DFT results

Li<sub>2</sub>CuSn in #216; DFT (r2SCAN); shear modulus 38 GPa; Young's modulus 93 GPa
HgAsO<sub>3</sub> in #162; G0W0 from r2SCAN; theoretical least direct gap by G0W0, before the exciton 3.61 eV
SrTi<sub>4</sub>O<sub>9</sub> in #59; DFT (r2SCAN); formation energy -3.34 eV per atom
In<sub>3</sub>S<sub>4</sub> in #166; optB86b-vdW; formation energy -0.58 eV per atom
GaSnO<sub>2</sub> in #166; DFT (r2SCAN); density 6.90 g/cm³; energy above competing phases 131 meV/atom; cohesive energy 4.47 eV/atom; states at Fermi level 0.10 per eV per atom
La2Bi2O7 in Fd-3m; DFT (r2SCAN); volume 15.8 Å³ per atom
CrTiN<sub>2</sub> in #166; DFT (r2SCAN); volume 9.2 Å³ per atom
Ti<sub>3</sub>VC<sub>4</sub> in #65; DFT (r2SCAN); bulk modulus 278 GPa
Cu4FeGe2S7 in C2; DFT (r2SCAN); volume 18.3 Å³ per atom
FeCoB<sub>2</sub> in #11; DFT (r2SCAN); largest atomic moment 1.88 μB; magnetisation 0.00 T; size of the spin polarisation at Fermi level 0.00 %; lead of parallel spins over the best other order -46 meV per magnetic atom
La<sub>6</sub>N<sub>5</sub> in #164, spin-orbit: if heavy; DFT (r2SCAN); phonon-limited resistivity at 300 K along the best direction in r2SCAN, with any correction for spin-orbit coupling 76.17 μΩ cm; ratio of the highest to the lowest resistivity by direction in r2SCAN, with any correction for spin-orbit coupling 6.99; phonon-limited resistivity at 77 K by Ziman's formula 14.90 μΩ cm; rise of the phonon-limited resistivity with temperature at 300 K in r2SCAN, with any correction for spin-orbit coupling 0.379 % per K; Drude lifetime of the electrons at 300 K in r2SCAN, with any correction for spin-orbit coupling 7.9 fs; plasma energy in r2SCAN, with any correction for spin-orbit coupling 2.40 eV
rock-salt ZrC in Fm-3m; DFT (r2SCAN); phonon-limited resistivity at 300 K 18.2 μΩ cm; vs experiment: resistivity = 64 μΩ cm (NaCl type (B1), 298 K)
Ni<sub>5</sub>Si<sub>3</sub> in #193; r2SCAN with the coupling to phonons; Sommerfeld coefficient γ in r2SCAN, with any correction for spin-orbit coupling 9.07 mJ/(mol K²)
Ag<sub>2</sub>BeSnSe<sub>4</sub> in #82; hybrid DFT (HSE06); magnetic moment 0.00 μB per atom
Au<sub>2</sub>Cd<sub>3</sub> in #164; DFT (r2SCAN); magnetic moment 0.00 μB per atom
Fe<sub>5</sub>Ni(131) surface in #65; DFT (r2SCAN); work function 4.79 eV
Y2Ir9B6 in R-3m; DFT (r2SCAN); shear modulus 134 GPa; Young's modulus 343 GPa
Hf2TiC3 in P-3m1; DFT (r2SCAN); shear modulus 189 GPa; Young's modulus 453 GPa
ScTi<sub>4</sub>N<sub>5</sub> in #12; PBEsol with the coupling to phonons; Sommerfeld coefficient γ 12.85 mJ/(mol K²)
NaLaTa<sub>2</sub>O<sub>7</sub> in #119; hybrid DFT (HSE06); theoretical least direct gap 4.14 eV
Tm<sub>2</sub>Sc<sub>3</sub>S<sub>6</sub> in #12; DFT (r2SCAN); density 4.99 g/cm³; energy above competing phases -4 meV/atom; states at Fermi level 0.42 per eV per atom
ScInSe<sub>2</sub> in #166; DD-r2SCANH with spin-orbit coupling; excess of the least direct gap over the band gap by DD-r2SCANH 0.72 eV
LaPtSi<sub>2</sub>(110) surface in #63; DFT (r2SCAN); surface energy 1.33 J/m²
cubic KAlO<sub>2</sub>; DFT (r2SCAN); volume 15.9 Å³ per atom; vs experiment: KAlO2 (Pbca): volume = 14.35 Å³/atom (300 K, diffraction)